Task: estimate the r2SCAN+rVV10 result for Br5 Pd1 Pt1 (C2/m).
Answer: atomic volume 30.8 Å³/atom

Task: estimate the r2SCAN+rVV10 result for Ag2 Al1 Ge1 Te4 (Pmn2$_1$).
Answer: atomic volume 31.1 Å³/atom

Task: estimate the r2SCAN result for Al1 Cr2 Na1 O8 (C2/m).
Answer: atomic volume 12.8 Å³/atom

Task: estimate the r2SCAN result for Fe1 Sc4 Te1 (C2/c).
Answer: atomic volume 22.0 Å³/atom

Q: What does r2SCAN+U give for KTi(SO4)2·H2O (P21/m)?
A: The atomic volume is 12.0 Å³/atom.
In the lab, KTi(SO4)2·H2O (P21/m) shows a volume of 11.88 Å³/atom (150 K, diffraction).

Q: What does r2SCAN+U give for Mn1 O3 Sr1 (C2/m)?
A: The atomic volume is 12.5 Å³/atom.
Measurements on Mn1 O3 Sr1 (P63/mmc) find a volume of 11.64 Å³/atom (diffraction).

Q: What does r2SCAN give for Ca2 Ge2 Rh1 (P4/mbm)?
A: The atomic volume is 20.6 Å³/atom.

Task: estimate the r2SCAN result for Cu6 Mn1 Pd1 (P$\bar{6}$m2).
Answer: atomic volume 12.4 Å³/atom

Task: estimate the r2SCAN result for Ga3 La2 Si1 (Pmm2).
Answer: atomic volume 23.1 Å³/atom

Task: estimate the r2SCAN result for Co1 Nb4 Si1 (P4/mcc).
Answer: atomic volume 15.9 Å³/atom

Task: estimate the r2SCAN result for Co1 Ni1 Sc2 (Fm$\bar{3}$m).
Answer: atomic volume 15.7 Å³/atom

Task: estimate the r2SCAN result for In1 Pt1 Sc1 (Pnma).
Answer: atomic volume 19.8 Å³/atom

Q: What does r2SCAN give for KNa2ThF8 (I-4m2)?
A: The atomic volume is 15.3 Å³/atom.

Q: What does r2SCAN give for Fe1 Zr1 (Pm$\bar{3}$m)?
A: The atomic volume is 16.2 Å³/atom.

Task: estimate the r2SCAN result for Zr2MnAu (P4/mmm).
Answer: atomic volume 19.4 Å³/atom

Task: estimate the r2SCAN result for Ba1 Se8 V6 (R$\bar{3}$).
Answer: atomic volume 22.0 Å³/atom